DFT results

Within r2SCAN+rVV10, Cu3HgS8 (C2/m) is found to have a rigidity modulus of 29 GPa and a tensile modulus of 77 GPa.
BiCoGaO6 (P21) was studied in r2SCAN+U+rVV10, where its ρ equals 6.26 g/cm^3 and its energy above the convex hull of competing phases equals 84 meV atom⁻¹.
WRe2OsC2 (P3m1) was studied in r²SCAN, where its net magnetic moment μ equals 0.00 μB per atom.
BaMgZrTe4 (I-4) was studied in DD-r2SCANH with spin-orbit coupling, where its theoretical band gap Eg equals 2.26 eV.
Within r2SCAN+rVV10, Ta3MoS8 (Cm) is found to have a net magnetic moment μ of 0.00 μB per atom.
Within r2SCAN+rVV10, Zr2SnO5 (Cmcm) is found to have a net magnetic moment μ of 0.00 μB per atom.
ordered Mg0.5Zn0.5S (Pmc2_1) was studied in r2SCANh, where its net magnetic moment μ equals 0.00 μB per atom.
Within r²SCAN, W3Ru3Cd (Cm) is found to have a V/N of 15.7 Å3/atom.
Within r2SCAN+rVV10, the ordered Hg0.25Zn0.75Se(103) surface (I-42m) is found to have a surface formation energy of 0.62 J m⁻².
Within r²SCAN, Ti5Fe2AlC5 (P4/mmm) is found to have a ρ of 5.16 g/cm^3, an energy above the convex hull of competing phases of 54 meV atom⁻¹, a cohesive energy (E_coh) of 6.48 eV atom⁻¹ and a total DOS at the Fermi energy of 0.26 per eV per atom.
Mg5Se3S2 (I4/mmm) was studied in r2SCAN+rVV10, where its ρ equals 3.01 g/cm^3, its energy above the convex hull of competing phases equals 210 meV atom⁻¹ and its cohesive energy (E_coh) equals 3.69 eV atom⁻¹.
Within LDA, TiV4W3 (P-4m2) is found to have a net magnetic moment μ of 0.00 μB per atom.
Within r²SCAN, GeTcO4 (C2/m) is found to have a bulk modulus B of 240 GPa.
Within r²SCAN, BaY2WTe6 (P-1) is found to have a V/N of 36.8 Å3/atom.
FeTe (Cmme) was studied in r2SCAN+rVV10, where its formation energy equals -0.10 eV atom⁻¹.
CuCd4O5 (C2/m) was studied in r2SCAN+U, where its rigidity modulus equals 50 GPa and its tensile modulus equals 135 GPa.
Within HSE, Rb4KBaMg8Ga8(NO)F48·2H2O (P1) is found to have a theoretical band gap Eg of 3.03 eV.
Within HSE, chalcopyrite zinc silicon arsenide is found to have a theoretical band gap Eg of 1.77 eV. Experiment gives it a band gap of 1.7 eV (chalcopyrite, 300 K, direct).
Within r²SCAN, Eu2Y2Se5 (C2/m) is found to have a V/N of 28.9 Å3/atom.
Within r²SCAN, Ta11Te4 (P2/m) (no spin) is found to have a ρ of 11.61 g/cm^3, a cohesive energy (E_coh) of 6.58 eV atom⁻¹ and a total DOS at the Fermi energy of 0.713 per eV per atom.
1T-titanium disulfide was studied in rev-vdW-DF2, where its formation energy equals -1.40 eV atom⁻¹. Experimentally, it has a formation enthalpy of -407 kJ/mol (powder, thermochemical tables of Kubaschewski et al.).
CoTa2S6 (Pm) was studied in r2SCAN+rVV10, where its maximum magnetic moment on an individual atom equals 0.32 μB, its saturation magnetisation μ_0M_s equals 0.00 T and its FM stabilisation energy against the most favourable competing order equals -32 meV per magnetic atom.
Within r²SCAN, Bi2GeSe5 (Pnma) is found to have a ρ of 6.58 g/cm^3, an energy above the convex hull of competing phases of 31 meV atom⁻¹ and a cohesive energy (E_coh) of 2.99 eV atom⁻¹.
Mg2HfV2O6 (Pnma) (double counting: following, bands: pbesol, kelvin: 600) was studied in PBEsol+DMFT at 600 K, paramagnetic, where its theoretical energy gap of the paramagnetic state from dynamical mean-field theory equals 2.3 eV, its largest screened local moment along one axis from paramagnetic DMFT equals 2.87 μB and its highest DMFT-calculated instantaneous local moment along the quantization axis equals 2.96 μB.